First-principles data

## Ni2InP [Pmmn]
GGA-PBEsol results
bulk modulus B0: 135 GPa

## Ca2ZrSnN4 [R-3m]
r2SCAN+rVV10 results
magnetization M: 0.0 μB/atom

## Zn4(NH2)4ClF3 [Cm]
r²SCAN results
density ρ: 2.57 g/cm³
atomisation energy per atom: 3.31 eV/atom

## BaPd4Sb3 [Cmcm]
r²SCAN results
volume per atom: 24 A^3/atom

## K7GaSbP [C2/m]
r²SCAN results
decomposition energy ΔEd (compound minus competing phases): 92 meV atom⁻¹
N(EF): 0.35 per eV per atom

## In3S4 [R-3m]
r²SCAN results
ΔEf: -0.7 eV/atom

## LaBi2Te4I [R3m]
HSE06 with spin-orbit coupling results
Rashba spin-orbit coupling parameter at the bottom of the conduction band in HSE06: 3.55 eV Å
overall weight of one spin axis in the CB-edge spin texture with the HSE06 hybrid functional: 50 %
HSE06 lowest direct band gap minus fundamental band gap, both including spin–orbit coupling: 0.00 eV
HSE06-calculated overall uniaxial share of spin polarisation at the valence band edge: 50 %
valley splitting Δv of the valence band edge at the HSE06 level: 0.000 meV

## brucite (Mg(OH)2)
r2SCAN+rVV10 results
modulus of rigidity: 46 GPa
Young's modulus E: 109 GPa
experiment: shear modulus = 35.8 GPa (Brillouin elastic constants)

## (10-15) TiSiC2 surface [P3m1]
r²SCAN results
remark: may be polar
specific surface energy: 2.3 J m-2

## CsK2TaTe4 [Pnma]
r2SCAN+rVV10 results
density ρ: 4.59 g/cm³
decomposition energy ΔEd (compound minus competing phases): -2 meV atom⁻¹
atomisation energy per atom: 3.60 eV/atom

## Sr5Bi3O12 [P-1]
r²SCAN results
volume per atom: 15 A^3/atom

## CaN4 [I4/mmm]
r²SCAN results
modulus of rigidity: 26 GPa
Young's modulus E: 69 GPa